DFT results

Formula; Space group; System; Method; Remark; Result; observed
As2GaIn3Sb2; No. 115; biaxially strained by -0.75% in the (001) plane; PET-OMAD-S (machine-learned potential); -; "strain-induced change in total energy 0.678 meV per atom; direction-averaged in-plane stress σ_ip (positive for tension) -0.486 GPa"; -
AlVN2H; P-6m2; -; GGA-PBE; -; net magnetic moment μ 0.1 μB per atom; -
Al6CuRu5; No. 65; uniaxial [001] strain of -1.2%; GGA-PBE; -; calculated electronic band gap 0.0 eV; -
wurtzite CdTe; P63mc; +1% biaxial strain in the (0001) plane; GGA-PBEsol; -; volume 35 Å³/atom; unstrained CdTe (F-43m): volume = 34.01 Å³/atom (diffraction)
Al3Ni2Y; No. 191; biaxially strained by -1.5% in the (11-20) plane; GGA-PBEsol; -; ε_zz (z normal to the (11-20) plane) 1.098 %; -
CrKO3Y; No. 44; -; GGA-PBEsol; "not the ground state; doubtful"; largest on-site spin moment 2.224 Bohr magnetons; -
cubic perovskite F3KMg; -; uniaxial [110] strain of +1.5%; GGA-PBEsol; -; ε(0) 7; unstrained F3KMg (Pm-3m): static permittivity = 5.39 (single crystal, infrared reflectivity at room temperature)
cubic LaO3Ti; -; under biaxial strain of +2.4% in the (001) plane, other dimensions fixed; optB88-vdW; -; "density of states N(E) averaged over approximately E_F ± 0.2 eV 0.469 states/eV per atom; strain-induced change in total energy 17.30 meV per atom; direction-averaged in-plane stress σ_ip (positive for tension) 9.262 GPa"; -
O2Ti(B); -; biaxially strained by +0.8% in the (001) plane; GGA-PBE; -; volume 12 Å³/atom; unstrained TiO2 (P42/mnm): volume = 10.38 Å³/atom (diffraction)
Zr2CN; C2/m; -; GGA-PBE; -; volume 13 Å³/atom; -
Ge2HfO8Zr; No. 82; -; WC; -; calculated electronic band gap 4.0 eV; -
Ba2O6SnZr; No. 123; uniaxial [001] strain of +3%; WC; doubtful; direction-averaged hole mass m_h (harmonic mean) 1.529 m_0; -